Formula, Symmetry, System, Functional, Result, experiment
Ru, -, "(0001) slab, film thickness 8.6 Å", r2SCAN, work function 5.0 eV, work function = 5.51 eV ((0001) face)
GaVC2, P63mc, "(10-10) slab, film thickness 8.6 Å", optB88-vdW, EA 3.9 eV, -